Simulation summary

crystal & space group & system & measured & functional & remark & result \\
\hline
Nb₂Ta & #69 & - & - & PBEsol & doubtful: it includes the strain energy of another functional's geometry & E_f 0.0 eV/atom \\
Fe7Co & Im-3m & Zn substituting for Fe (next to 8 Fe), 14.3% Zn & - & LAK & - & N(E) within ~0.4 eV of EF 0.321 states/eV per atom; spin polarization P close to the Fermi level -22.14 %; total spin magnetic moment of the cell 17.6 μ_B; maximum spin magnetic moment on a single atom 2.799 μ_B \\
CuAu-type BiNa & - & (110) surface plane, slab thickness = 4.8 Å & bulk BiNa (P4/mmm): band gap = 0 eV (a metal, no gap) & PBE+D3 & - & calculated Eg 0.0 eV \\
Ga3AlAs2Sb2 & R3m & neutral As-on-Ga antisite (next to 3 As and 1 Sb), 32-atom cell & - & PBE & - & total spin magnetic moment of the cell 0.073 μ_B; maximum spin magnetic moment on a single atom 0.008 μ_B \\
ordered Sb₂Se₁.₅S₁.₅ & #31 & - & - & LDA & doubtful: it includes the strain energy of another functional's geometry & mixing energy relative to Sb₂Se₃ and Sb₂S₃ in the Pnma structure 8.486 meV/atom \\
zinc-blende InP & F-43m & (110) surface, 10.5 Å film & bulk InP (zinc blende, F-43m): band gap = 1.34 eV (300 K) & PBE0@PBE & - & calculated Eg 2.3 eV \\
ordered SnS₁.₅Se₀.₅ & #156 & neutral selenium on the sulfur site (Se_S) (site 3 of 6), 36-atom supercell & - & PBE+D3(BJ) & - & average outward relaxation of the first-neighbor shell around the defect 0.038 Å; largest atomic shift in the host crystal 0.041 Å \\
Ruddlesden-Popper SnBa₂O₄ & - & (001) surface plane, slab thickness = 19.9 Å & - & vdW-DF-cx & - & ionization potential 3.5 eV \\
CaCl₂ & #225 & - & CaCl2 (C35, Pnnm): density = 2.152 g/cm³ & PBEsol & - & unit cell dimension a 6.624 Å; ρ_calc 2.536 g/cm^3; avg. NN distance rNN 2.868 Å; shortest interatomic distance d_min 2.868 Å \\
Ti₃SrBa₂O₉ & #6 & neutral titanium on the barium site (Ti_Ba) (site 2 of 2), 30-atom supercell, referenced to the pure elements & - & SevenNet-l3i5 (machine-learned potential) & - & ΔEf 2.5 eV \\
Au & - & (111) surface plane, slab thickness = 4.7 Å & Au (Fm-3m): mean surface energy = 1.4 J/m² (solid-vapor) & PBE & doubtful: it includes the strain energy of another functional's geometry & specific surface energy 0.6 J m⁻² \\
ordered Sc₀.₅Ga₀.₅N & #156 & (112̄0) surface plane, slab thickness = 10.1 Å & - & HSE06 & - & calculated direct band gap 3.008 eV \\
GaIn₄AlSe₆ & - & freestanding sheet & - & PBE & - & avg. NN distance rNN 2.537 Å; thickness between the outermost atoms 5.211 Å; unit cell dimension a 6.884 Å; average distance between Ga and its 4 nearest neighbours 2.531 Å; average distance between In and its 4 nearest neighbours 2.701 Å \\
NbTi₃Si₈ & #38 & arsenic dopant on a silicon site (As_Si) (next to 2 Nb, 4 Si and 2 Ti), As doping level: 6.25% & - & PBEsol & - & N(E) within ~0.4 eV of EF 0.397 states/eV per atom \\
TiAs & #194 & hafnium dopant on a titanium site (Hf_Ti), 1 of 16 replaced & - & PBE & - & unit cell dimension a 3.664 Å; lattice parameter c 12.13 Å; average nearest-neighbor distance at the 6-coordinate dopant site 2.662 Å; volume change per atom 1.026 % \\
zinc-blende Sn₀.₅Ge₀.₅ & - & boron dopant on a tin site (B_Sn), 1 of 16 replaced & - & PBE & doubtful & N(E) within ~0.4 eV of EF 0.119 states/eV per atom \\
PdTa₂Se₆ & #12 & freestanding sheet, 2-layer & - & LDA & - & N(E) within ~0.2 eV of EF 0.145 states/eV per atom \\
GeSb₂Se₄ & #166 & (101̄1) surface plane, slab thickness = 10.6 Å & - & LDA & doubtful: it includes the strain energy of another functional's geometry & specific surface energy 0.4 J m⁻² \\
MgZnO2 & Cm & neutral O vacancy (site 5 of 6), 24-atom cell & Mg0.5Zn0.5O (alloy): band gap = 4.5 eV (film, metastable solid solution) & LDA & - & calculated maximum gap around the Fermi energy 2.138 eV; calculated E_LUMO − E_HOMO 2.138 eV \\
ordered Hf₀.₅Zr₀.₅SiSe₀.₇₅S₀.₂₅ & #8 & arsenic dopant on a silicon site (As_Si), 1 of 16 replaced & - & PBE & - & unit cell dimension a 7.235 Å; b 7.226 Å; lattice parameter c 9.078 Å; average nearest-neighbor distance at the 8-coordinate dopant site 2.716 Å; volume change per atom 0.185 % \\
K₅RbCl₆ & #12 & (010) surface plane, slab thickness = 13.4 Å & - & PBE & - & calculated direct band gap 4.373 eV \\
BiAgBa & #194 & neutral barium vacancy defect (Vac_Ba), 24-atom supercell, referenced to the pure elements & - & PET-OMat-S (machine-learned potential) & - & ΔEf 3.1 eV \\
Ge4SiC & P3m1 & - & - & r²SCAN+rVV10 & - & N(E) within ~0.4 eV of EF 0.095 states/eV per atom \\
ordered Hf₀.₅Zr₀.₅Se₀.₇₅S₁.₂₅ & - & freestanding sheet & - & r2SCAN & - & electron affinity χ 5.2 eV \\
TaScO₄ & #65 & (100) surface plane, slab thickness = 6.7 Å & - & PBE & - & avg. NN distance rNN 1.903 Å; vertical distance between the film's topmost and bottommost nuclei 6.526 Å; shortest interatomic distance d_min 1.792 Å \\
ordered CdSnS₀.₅Se₁.₅ & #160 & neutral interstitial cadmium (Cdᵢ), 32-atom supercell, referenced to the pure elements & - & PET-MAD-S 1.6 (machine-learned potential) & - & ΔEf 1.7 eV \\
ordered Ga₀.₂Al₀.₈Sb & #44 & neutral interstitial antimony (Sbᵢ), 30-atom supercell, referenced to the pure elements & - & r2SCAN & - & ΔEf 3.6 eV \\
ordered Mg₀.₅Zn₀.₅Se & #186 & - & - & GLLB-SC & - & CBM effective mass 0.16 mₑ \\
Zn₃S₂Se & #156 & - & - & r2SCAN & - & unit cell dimension a 3.874 Å; lattice parameter c 18.99 Å \\
RuNiSi & P-62m & - & - & LDA & - & calculated Eg 0.0 eV \\
hcp Pb & #194 & - & a = 3.48, c = 5.59 Å (diffraction); Pb (Fm-3m): density = 11.34 g/cm³ (cast) & PBE & - & unit cell dimension a 3.506 Å; lattice parameter c 5.953 Å; ρ_calc 10.86 g/cm^3; avg. NN distance rNN 3.506 Å; shortest interatomic distance d_min 3.506 Å \\
IrRuNa₄O₆ & #5 & - & - & PBE & - & magnetic moment per atom 0.2 μ_B/atom \\